Q: What does rSCAN give for ordered Mg0.5Zn0.5Se [P3m1, No. 156]?
A: The heat of formation is -1.14 eV per atom.

Task: estimate the MACE-MPA-0 (machine-learned potential) result for TaW6N7 [R-3].
Answer: lowest zone-center optical phonon frequency (negative if imaginary) -222.7 1/cm

Q: What does PET-MAD-S 1.6 (machine-learned potential) give for Li3AuB4C4 [P2/m]?
A: The average volume per atom is 8.7 Å3/atom.

Q: What does DFT (PBEsol) give for β′-AgZn?
A: The heat of formation is -0.06 eV per atom.
Experiment gives it a formation enthalpy of -6.27 kJ/mol (β-brass (B2), 298 K).

Q: What does WC give for NiCO3 [R-3c] (+0.5% biaxial strain in the (0001) plane)?
A: The maximum spin magnetic moment on a single atom is 1.547 μ_B.
Experimentally, NiCO3 (R-3c) has an ordered moment of 1.9 μB (for Ni, at 4.5 K, by neutron diffraction, on a powder).

Task: estimate the PBE+D3(BJ) result for InGaSeTe [R3m] (+0.5% biaxial strain in the (0001) plane).
Answer: relative change in the (0001) interplanar spacing -0.361 %

Q: What does DFT (PBE) give for In3O6Sc [R3, No. 146]?
A: The average volume per atom is 12.8 Å3/atom.

Task: estimate the DFT (PBEsol) result for GeIr4Pd4Si7 [Pm, No. 6].
Answer: theoretical band gap 0.00 eV

Task: estimate the mBJ result for YScAl2O6 [P-3m1] (+2.4% biaxial strain in the (10-10) plane).
Answer: theoretical band gap 5.21 eV

Q: What does DFT (PBEsol) give for BiLi6N [P-6m2, No. 187] (on the lattice of Li6NSb)?
A: The electronic density of states near the Fermi level (within about 0.2 eV) is 0.057 states/eV per atom.

Q: What does DFT (PBEsol) give for MgNi3O4 [R-3m, No. 166] (+2.4% biaxial strain in the (11-20) plane)?
A: The net magnetic moment μ is 0.00 Bohr magnetons per atom.

Q: What does MACE-MPA-0 (machine-learned potential) give for hcp elemental ruthenium [P6_3/mmc, No. 194] (-2.4% biaxial strain in the (11-20) plane)?
A: The total energy per atom referenced to zero strain is 39.26 meV/atom and the average in-plane stress (σxx + σyy)/2 (tensile > 0) is -19.33 GPa.

Task: estimate the MACE-MPA-0 (machine-learned potential) result for O2PtS2Sr2 [Imm2, No. 44] (+1% uniaxial strain along [001]).
Answer: average volume per atom 19.9 Å3/atom

Task: estimate the PBE+D3(BJ) result for TiMoSe4 [P-6m2] (+1.5% uniaxial strain along [0001]).
Answer: average transverse strain -0.095 %

Q: What does DFT (PBE) give for CdPbSSe [P3m1, No. 156]?
A: The heat of formation is -0.49 eV per atom.

Task: estimate the PBE+D3 result for In2Al8P5Sb5 [Cm].
Answer: theoretical lowest direct band-gap energy E_dir 0.530 eV